DFT results

Compound, Space group, System, Theory, V/N [Å^3/atom], measured
Au4Cu, I4/mmm, -, r²SCAN+SOC, 16.2, -
Ba₂CdCaSe₄, P2/m, -, GGA-PBEsol, 29.0, -
LaMnSi₃, I4mm, -, r²SCAN, 17.5, -
SrCu₂Ga, C2/m, -, GGA-PBEsol, 20.3, SrCu2Ga (R-3m): volume = 20.96 Å³/atom (diffraction)
antimony(III) oxide fluoride, Pna2₁, -, rVV10, 17.0, SbOF (Pnma): volume = 16.62 Å³/atom (diffraction)
kesterite copper cadmium germanium sulfide, I-4, -, r²SCAN, 19.8, Cu2CdGeS4 (Pmn21): volume = 19.85 Å³/atom (diffraction)
zinc-blende gallium mononitride, F-43m, "(110) biaxial strain, ε = +3%", GFN1-xTB (tight binding), 13.5, unstrained GaN (P63mc): volume = 11.52 Å³/atom (diffraction)
LuFClI, R3m, -, rVV10, 24.0, -
Al2S3, Imm2, -, PET-MAD-S 1.6 (machine-learned potential), 21.8, -
SrGaSb, P3m1, -, r²SCAN, 29.6, -
ScCu₂NiB, P4/mmm, -, HSE06, 12.6, -
K₄Cu₄SeS₃, Imm2, "(010) biaxial strain, ε = -1.2%", r²SCAN, 21.8, -
Mg2Pb2SnS5, R3m, at 1 GPa, r²SCAN, 22.3, -
Ba2PdLi, R3m, -, r²SCAN, 38.8, -
Zr3TaN, Pm-3m, -, LDA, 17.3, -
CaGeP2, I-42d, -, r²SCAN+SOC, 23.0, -
CsK3AuCl3, Pm-3m, -3% biaxial strain in the (111) plane, LDA, 31.9, -
LaIrZn, P-6m2, -, r²SCAN, 22.0, -
RbK₂Cu₃P₂, R-3m, -, GGA-PBEsol, 23.0, -
AgLaPt, P4/nmm, -, rVV10, 23.8, -
YAuGa, P6₃/mmc, -, HSEsol, 20.3, -
BaCdO₂, P3₁21, -, GGA-PBEsol, 19.2, BaCdO2 (Pnma): volume = 16.86 Å³/atom (diffraction)
ordered W₀.₅Mo₀.₅S₂, Cm, -, r²SCAN+D3(BJ), 17.9, -
InAl₃P₃Sb, P3m1, -, r²SCAN, 23.9, -
copper germanium telluride, Cm, -, optPBE-vdW, 28.2, -
gallium(I) chloride, C2/m, -, PET-OMAD-S+D3(BJ) (machine-learned potential), 25.3, -
ScTiMn₄, F-43m, "(111) biaxial strain, ε = -1%", GGA-PBEsol, 12.7, -
TiRu₂Sb, P4/mmm, -, GGA-PBEsol, 15.2, -
Fr3CsAt4, Im-3m, -, r²SCAN+D3(BJ)-ATM, 53.1, -
AuC₂N₃, Cmcm, -, r²SCAN+rVV10, 13.5, -
AgNaCdSiS₄, I-4, -, HSE06, 23.3, -
Zr₄AuAg, P4/mmm, -, r²SCAN, 21.2, -